1. Ti-Pd compound TiPd2 [I4/mmm, No. 139], at 20 gigapascals: r²SCAN N(E) within ~0.2 eV of E_F 0.584 states/eV per atom, avg. Fermi velocity v_F 3.718 10⁵ m/s
2. Ti8Ge [I4/mmm], on the lattice of Ti8Sn: PBEsol N(E) within ~0.2 eV of E_F 1.322 states/eV per atom
3. BaLuCuFeO5 [P4mm, No. 99], uniaxial strain ∥ [110]: +1.5%: PBEsol (remark: not the ground state) N(E) within ~0.2 eV of E_F 0.255 states/eV per atom, spin polarisation of the electronic states near the Fermi level -6.85 %, largest local spin magnetic moment μ_spin 3.412 μB, strain-induced change in total energy 2.346 meV atom⁻¹, σ (uniaxial, tension positive) 4.131 GPa
4. plutonium monoantimonide [Fm-3m, No. 225]: PBEsol+SOC N(E) within ~0.2 eV of E_F 3.463 states/eV per atom, largest local spin magnetic moment μ_spin 4.618 μB, maximum absolute site-resolved orbital moment m_orb 2.995 μB; vs experiment: ordered moment 0.75 μB (for Pu, at a low temperature, by neutron diffraction, on a single crystal)
5. Sc2Cd [I4/mmm]: vdW-DF-cx N(E) within ~0.2 eV of E_F 1.592 states/eV per atom, avg. Fermi velocity v_F 2.373 10⁵ m/s
6. Zr2Sn [P63/mmc]: BEEF-vdW N(E) within ~0.2 eV of E_F 0.438 states/eV per atom
7. In3Te4 [R-3m], +4.5% shear strain between [11-20] and [0001]: rVV10 N(E) within ~0.2 eV of E_F 0.271 states/eV per atom, strain-induced change in total energy 2.266 meV atom⁻¹, shear stress 0.487 GPa
8. MoPtCo [P21/m]: AM05 N(E) within ~0.2 eV of E_F 0.883 states/eV per atom, spin polarisation of the electronic states near the Fermi level -21.93 %, largest local spin magnetic moment μ_spin 0.609 μB
9. YPd2Al3 [P6/mmm], on the lattice of UPd2Al3: r²SCAN-L N(E) within ~0.2 eV of E_F 0.432 states/eV per atom
10. SnTe3 (tin telluride) [P21/m, No. 11], constrained to the FeTe3 lattice: rev-vdW-DF2 N(E) within ~0.2 eV of E_F 0.490 states/eV per atom
11. La6GePb2 [Amm2, No. 38], constrained to the La6GeSb2 lattice: PBEsol N(E) within ~0.2 eV of E_F 0.908 states/eV per atom
12. Nb-Ti-Mo compound Nb2Ti4Mo3 [P-3m1, No. 164]: PBEsol N(E) within ~0.2 eV of E_F 1.515 states/eV per atom